First-principles data

ZrMoN$_{2}$ (P-3m1) / PBEsol / average volume per atom 11 A^3/atom
AgO (P2$_{1}$/c) / LDA / average volume per atom 13 A^3/atom [experiment: volume = 13.33 Å³/atom (diffraction)]